Calculated properties

When RuSe2 (Pnnm) is calculated with DFT-PBE, the formation energy is -0.4 eV per atom. In the lab, RuSe2 (Pa-3) shows a formation enthalpy of -175.3 kJ/mol (298 K).
When orthorhombic CoNi$_2$Cu (Pmm2) is calculated with DFT-PBEsol, the formation energy is 0.1 eV per atom.
When a two-dimensional crystal of rhombohedral GeSb$_2$Se$_2$Te$_2$ (R3m) (thickness 1 layer) is calculated with rev-vdW-DF2, the formation energy is -0.1 eV per atom.
We ran DFT-PBE on hexagonal ScH$_2$Cl (P6/mmm) and found that its formation energy is -1.0 eV per atom.
When hexagonal Mn$_3$Fe$_3$SbP$_2$ (P$\bar{6}$) is calculated with DFT (LDA) (remark: doubtful: it includes the strain energy of another functional's geometry), the formation energy is -0.3 eV per atom.
We ran PET-MAD-S 1.6 (machine-learned potential) on cubic Si$_5$Ge$_3$ (P$\bar{4}$3m) and found that its formation energy is 0.0 eV per atom.
We ran r2SCAN+D3(BJ) on rhombohedral GeCrTe$_3$ (R$\bar{3}$) and found that its formation energy is -0.3 eV per atom.
When Hf4Si3GeO16 (P-43m) is calculated with DFT-PBEsol (remark: doubtful: it includes the strain energy of another functional's geometry), the formation energy is -2.9 eV per atom.
When orthorhombic VWN$_2$ (Pmm2) is calculated with DFT-r2SCAN, the formation energy is -0.8 eV per atom.
When wurtzite gallium(III) antimonide is calculated with PET-OMAD-S (machine-learned potential), the formation energy is -0.1 eV per atom. In the lab, GaSb (F-43m) shows a formation enthalpy of -41.9 kJ/mol.
When InGaTe2 (R-3m) is calculated with DFT-PBE, the formation energy is -0.3 eV per atom.
When K2TaNbO6 (P4/mmm) is calculated with DFT-PBEsol, the formation energy is -2.7 eV per atom.
We ran DFT-PBEsol on hexagonal SrAg$_4$Au (P$\bar{6}$m2) and found that its formation energy is -0.3 eV per atom.
When a two-dimensional crystal of PdNb$_2$Se$_5$S is calculated with DFT-PBE, the formation energy is -0.7 eV per atom.
When monoclinic CuGaSTe (Pm) is calculated with DFT (LDA) (remark: doubtful: it includes the strain energy of another functional's geometry), the formation energy is -0.2 eV per atom.
We ran revPBE on HfZrSi2 (P21/m) (remark: doubtful: it includes the strain energy of another functional's geometry) and found that its formation energy is -0.9 eV per atom.